CsCl-type MnPd, +1.2% (001) biaxial strain by HSE06 (remark: not the ground state) -> lowest optical phonon frequency at Γ (imaginary shown as negative) 192.6 1/cm
MgSnNi2 (Fm-3m) by r2SCAN-L -> DOS near E_F (about ±0.2 eV) 0.509 states/eV per atom, mean Fermi velocity ⟨v_F⟩ 6.380 10⁵ m/s
niobium(V) oxide (C2/m, #12), under uniaxial strain of +2% in the [001] direction by PBEsol -> lowest optical phonon frequency at Γ (imaginary shown as negative) 86.92 1/cm, average electronic part of the relative permittivity 4.225, directionally averaged long-wavelength refractive index 2.055 [experiment: unstrained Nb2O5 (B, C2/c): refractive index = 2.64 (at 632.8 nm)]
IrO2 (P42/mnm), +2% uniaxial strain along [100] by r2SCAN+SOC -> cell volume per atom 11 Å³/atom [experiment: unstrained IrO2 (P42/mnm): volume = 10.68 Å³/atom (diffraction)]
PtPbBiO₆ (P312, #149), +2.4% (0001) biaxial strain by vdW-DF3-opt2 -> theoretical electronic band gap 0.0 eV
chromium silicon telluride (R3̄, #148), under uniaxial strain of +1.6% in the [11̄00] direction by HSE06+D3(BJ) -> largest atomic spin magnetic moment 3.371 μB [experiment: unstrained CrSiTe3 (rhombohedral van der Waals layered, R-3): ordered moment = 2.8 μB (single crystal, for Cr, 2 K, isothermal magnetization)]
MgPbSn2Te4 (P2/m) by rev-vdW-DF2 -> theoretical electronic band gap 0.0 eV
BeO (F-43m) by HSE06 -> theoretical electronic band gap 8.7 eV [experiment: BeO (wurtzite, P63mc): band gap = 10.6 eV]